| formula | space group | case | experiment | theory | remark | top optical phonon [cm⁻¹] |
|---|---|---|---|---|---|---|
| B3 AlP | - | biaxial ε_∥ = -0.8%, (001) plane | unstrained AlP (zincblende, F-43m): zone-centre TO phonon = 54.5 meV | r²SCAN | without LO-TO splitting | 446 |
| Ga2Al2PSb3 | Pm | +2.25% biaxial strain in the (001) plane, other dimensions held | - | MACE-MPA-0+D3(BJ) (machine-learned potential) | without LO-TO splitting | 381 |
| ordered GaTe0.25Se0.75 | P3m1 | +2.4% strain applied along the [11-20] axis | - | r2SCAN+rVV10 | without LO-TO splitting | 302 |
| CaF2 | Fm-3m | -0.75% strain applied along the [110] axis | unstrained CaF2 (fluorite, Fm-3m): highest zone-centre phonon = 323 cm⁻¹ (single crystal, 300 K, Raman spectroscopy) | PET-OMAD-S (machine-learned potential) | without LO-TO splitting | 320 |
| HgSrAsBr | Pmm2 | - | - | PET-MAD-S 1.6 (machine-learned potential) | without LO-TO splitting | 231 |
| In | I41/amd | - | - | PET-MAD-S 1.6 (machine-learned potential) | without LO-TO splitting | 123 |
| ordered Ge0.9Si0.1 | R3m | - | - | Tersoff (force field) | without LO-TO splitting | 424 |
| CdHgSe2 | R3m | - | - | Stillinger-Weber (force field) | without LO-TO splitting | 249 |